Calculated properties

α-AgSbS2 (space group C2/c), started as Cc
functional: r2SCAN
relative energy vs. the C2/c polymorph: 0.000 meV/atom

MnCrP2 (manganese chromium phosphide) (space group #194)
functional: PBEsol
K_0: 182 GPa

BaCu4Se3 (space group Cmcm)
functional: HSE06
calculated E_g (direct): 0.939 eV

Ti-Cu compound Ti2Cu3 (space group #139)
functional: v2-sregTM
calculated energy band gap: 0.0 eV

C4H11NO2S (space group #31), +3.38% shear strain between [100] and [001]
functional: HSE06+D3
calculated E_g (direct): 8.092 eV
m_h* (harmonic average over directions): 1.465 m_0
total energy per atom referenced to zero strain: 0.484 meV/atom
shear stress component: 0.530 GPa

Mo3GaC2 (molybdenum gallium carbide) (space group #194)
functional: SevenNet-0 (machine-learned potential)
K_0: 240 GPa

Ac2SH4 (space group #166)
functional: mBJ
conduction-band effective mass: 0.82 m_0

CdZn3O4 (space group P-4m2), -1.5% biaxial strain in the (001) plane
functional: HSE06
calculated E_g (direct): 1.786 eV
median optical excitation energy: 9.328 eV
total energy per atom referenced to zero strain: 1.874 meV/atom
mean biaxial stress (tension positive): -1.447 GPa
expt.: CdZn3O4 (alloy, P63mc): band gap 2.46 eV (film, near-band-edge luminescence)